Simulation summary

crystal & symmetry & system & expt. & functional & mean atomic volume [Å^3/atom] \\
\hline
Zr4Co2NiZn & R-3m & - & - & r2SCAN meta-GGA & 16.6 \\
HfTaGaC & P-3m1 & - & - & PET-MAD-S 1.6 (machine-learned potential) & 15.2 \\
Cd4Hg6TeS3Se6 & Pm & - & - & MACE-MPA-0 (machine-learned potential) & 30.1 \\
ScRhGa & Pnma & - & - & DFT (PBEsol) & 16.6 \\
FeCoSi & P3m1 & - & - & PET-OMat-S (machine-learned potential) & 10.9 \\
ZnGa5 & Cmmm & - & - & DFT (PBEsol) & 17.1 \\
Ni2ZnSi2 & C2/m & - & - & r2SCAN meta-GGA & 13.6 \\
magnesium boron nitride (Mg3BN3) & P4/mmm & +2% (001) biaxial strain & unstrained Mg3BN3 (P63/mmc): volume = 12.46 Å³/atom (diffraction) & DFT-LDA & 10.6 \\
ordered In0.5Al0.5BP2 & I-42m & - & - & B1WC & 16.4 \\
MgZn5S6 & C222 & uniaxial strain ε = -3% along [001] & - & PET-OMAD-S+D3(BJ) (machine-learned potential) & 19.1 \\
C6H16Al2Cl4N2 & P-1 & uniaxial strain ε = +1% along [010] & - & HSE06+D3 & 11.5 \\
ZnSnBi2 & Fm-3m & - & - & MACE-MPA-0 (machine-learned potential) & 27.2 \\
BGa3Al3Sb7 & R3m & - & - & PET-OMat-S+D3(BJ) (machine-learned potential) & 27.4 \\
YN2 & Fm-3m & - & - & DFT (PBEsol) & 13.5 \\
AgCo4 & I4/m & +3% (001) biaxial strain & - & EAM (force field) & 12.6 \\
ordered Mg0.25Zn0.75Pd & P4/mmm & - & - & optB86b-vdW & 14.4 \\
aluminum tetraoxycarbide (Al4CO4) & Cmc21 & uniaxial strain ε = -0.5% along [100] & unstrained Al4CO4 (Cmc21): volume = 12.46 Å³/atom (diffraction) & MACE-MPA-0 (machine-learned potential) & 12.6 \\
CuAgCdGeSe2Te2 & P1 & - & - & r2SCAN meta-GGA & 27.4 \\
tungsten (W) & Pm-3n & uniaxial strain ε = -0.5% along [110] & unstrained W (Pm-3n): volume = 16.42 Å³/atom (diffraction) & DFT (PBEsol) & 15.9 \\
Mn3CoPd2 & P4/mmm & - & - & PET-OMat-S (machine-learned potential) & 14.0 \\
mercuric oxide (HgO) & R3m & - & HgO (Imm2): volume = 16.13 Å³/atom (diffraction) & DFT (PBEsol) & 17.5 \\
CaNiO2 & Pmmn & at a pressure of 2 GPa & - & r2SCAN meta-GGA & 11.1 \\
La2CoAg & P21/m & - & - & DFT (PBEsol) & 24.1 \\
ordered BiSe1.75S0.25 & Cm & uniaxial strain ε = -0.8% along [010] & - & rev-vdW-DF2 & 27.2 \\
sodium cyanide (NaCN) & Cc & at a pressure of 0.5 GPa & - & HSE06 hybrid DFT & 16.3 \\
C6Br6 & P21/c & +1.5% (100) biaxial strain & - & HSE06+D3 & 23.4 \\
SrZnIn3 & I4mm & - & - & HSEsol & 25.2 \\
Ta3Ru4Cu & Pmmm & uniaxial strain ε = +1% along [001] & - & MACE-MPA-0 (machine-learned potential) & 15.2 \\
BaCr2O5 & Pmmn & uniaxial strain ε = +1.5% along [001] & - & MACE-MPA-0 (machine-learned potential) & 15.2 \\
CdO & Fm-3m & -1% biaxial strain in the (001) plane & unstrained CdO (Fm-3m): volume = 12.95 Å³/atom (diffraction) & vdW-DF3-opt2 & 13.2 \\
LiCa2RuO6 & I4/m & uniaxial strain ε = +1.6% along [110] & - & PET-OMat-S (machine-learned potential) & 11.4 \\
ordered Ta0.5Nb0.5 & Pmm2 & - & - & r2SCAN meta-GGA & 18.0 \\